Within r2SCAN+rVV10, Cd₇MgTe₁₆ (No. 2) (temperature: 300) is found to have a LTC in the direction of easiest heat flow at 300 K from the phonon Boltzmann equation at the r2SCAN level of 0.77 W/mK, an average lattice thermal conductivity κL at 300 K without isotope scattering (Boltzmann transport equation, r2SCAN) of 0.76 W/mK, a proportion of heat-carrying phonon scattering due to four-phonon interactions in an r2SCAN BTE calculation at 300 K of 9.7 %, a phonon mean-free-path at a normalised accumulated thermal conductivity of 0.5 at 300 K (Peierls–Boltzmann equation, r²SCAN) of 26.7 nm, a κph,a (300 K, r2SCAN BTE) of 0.77 W/mK and a lattice thermal conductivity along the b axis at 300 K (BTE, r2SCAN) of 0.76 W/mK.

Ba₂LiNaB₂S₆ (No. 14) (temperature: 300) was studied in DFT-r2SCAN, where its LTC in the direction of easiest heat flow at 300 K from the phonon Boltzmann equation at the r2SCAN level equals 0.85 W/mK, its average lattice thermal conductivity κL at 300 K without isotope scattering (Boltzmann transport equation, r2SCAN) equals 0.75 W/mK, its proportion of heat-carrying phonon scattering due to four-phonon interactions in an r2SCAN BTE calculation at 300 K equals 16.3 %, its phonon mean-free-path at a normalised accumulated thermal conductivity of 0.5 at 300 K (Peierls–Boltzmann equation, r²SCAN) equals 23.8 nm, its κph,a (300 K, r2SCAN BTE) equals 0.70 W/mK and its lattice thermal conductivity along the b axis at 300 K (BTE, r2SCAN) equals 0.85 W/mK.

Al₄Ge₃O₁₂ (No. 12) (temperature: 300) was studied in DFT-r2SCAN, where its LTC in the direction of easiest heat flow at 300 K from the phonon Boltzmann equation at the r2SCAN level equals 36.70 W/mK, its average lattice thermal conductivity κL at 300 K without isotope scattering (Boltzmann transport equation, r2SCAN) equals 23.81 W/mK, its proportion of heat-carrying phonon scattering due to four-phonon interactions in an r2SCAN BTE calculation at 300 K equals 2.3 %, its phonon mean-free-path at a normalised accumulated thermal conductivity of 0.5 at 300 K (Peierls–Boltzmann equation, r²SCAN) equals 61.6 nm, its κph,a (300 K, r2SCAN BTE) equals 17.12 W/mK and its lattice thermal conductivity along the b axis at 300 K (BTE, r2SCAN) equals 36.70 W/mK.

Within r2SCAN+rVV10, InSiTe₃ (No. 148) (temperature: 300) is found to have a LTC in the direction of easiest heat flow at 300 K from the phonon Boltzmann equation at the r2SCAN level of 2.39 W/mK, an average lattice thermal conductivity κL at 300 K without isotope scattering (Boltzmann transport equation, r2SCAN) of 1.89 W/mK, a proportion of heat-carrying phonon scattering due to four-phonon interactions in an r2SCAN BTE calculation at 300 K of 6.1 %, a phonon mean-free-path at a normalised accumulated thermal conductivity of 0.5 at 300 K (Peierls–Boltzmann equation, r²SCAN) of 39.9 nm, a κph,a (300 K, r2SCAN BTE) of 2.39 W/mK and a lattice thermal conductivity along the b axis at 300 K (BTE, r2SCAN) of 2.39 W/mK. Experimentally, InSiTe3 (P-3) has a thermal conductivity of 0.75 W/(m K) (polycrystal, 95% dense, 295 K, laser flash).

orthorhombic ZnAs (temperature: 300) was studied in DFT-r2SCAN, where its LTC in the direction of easiest heat flow at 300 K from the phonon Boltzmann equation at the r2SCAN level equals 3.63 W/mK, its average lattice thermal conductivity κL at 300 K without isotope scattering (Boltzmann transport equation, r2SCAN) equals 3.39 W/mK, its proportion of heat-carrying phonon scattering due to four-phonon interactions in an r2SCAN BTE calculation at 300 K equals 8.5 %, its phonon mean-free-path at a normalised accumulated thermal conductivity of 0.5 at 300 K (Peierls–Boltzmann equation, r²SCAN) equals 93.2 nm, its κph,a (300 K, r2SCAN BTE) equals 2.90 W/mK and its lattice thermal conductivity along the b axis at 300 K (BTE, r2SCAN) equals 3.63 W/mK. Experimentally, it has a thermal conductivity of 2 W/(m K) (295 K, total conductivity measured at 2-400 K).

BeZn₃S₄ (No. 31) (temperature: 300) was studied in DFT-r2SCAN, where its LTC in the direction of easiest heat flow at 300 K from the phonon Boltzmann equation at the r2SCAN level equals 17.39 W/mK, its average lattice thermal conductivity κL at 300 K without isotope scattering (Boltzmann transport equation, r2SCAN) equals 18.18 W/mK, its proportion of heat-carrying phonon scattering due to four-phonon interactions in an r2SCAN BTE calculation at 300 K equals 9.0 %, its phonon mean-free-path at a normalised accumulated thermal conductivity of 0.5 at 300 K (Peierls–Boltzmann equation, r²SCAN) equals 310.1 nm, its κph,a (300 K, r2SCAN BTE) equals 17.05 W/mK and its lattice thermal conductivity along the b axis at 300 K (BTE, r2SCAN) equals 17.38 W/mK.

RhBO₃ (No. 176) was studied in DFT-r2SCAN, where its LTC in the direction of easiest heat flow at 300 K from the phonon Boltzmann equation at the r2SCAN level equals 85.95 W/mK.

Sc2WN4 (Fd-3m) (temperature: 300) was studied in DFT-r2SCAN, where its LTC in the direction of easiest heat flow at 300 K from the phonon Boltzmann equation at the r2SCAN level equals 19.15 W/mK, its average lattice thermal conductivity κL at 300 K without isotope scattering (Boltzmann transport equation, r2SCAN) equals 19.25 W/mK, its proportion of heat-carrying phonon scattering due to four-phonon interactions in an r2SCAN BTE calculation at 300 K equals 3.5 %, its phonon mean-free-path at a normalised accumulated thermal conductivity of 0.5 at 300 K (Peierls–Boltzmann equation, r²SCAN) equals 143.6 nm, its κph,a (300 K, r2SCAN BTE) equals 19.15 W/mK and its lattice thermal conductivity along the b axis at 300 K (BTE, r2SCAN) equals 19.15 W/mK.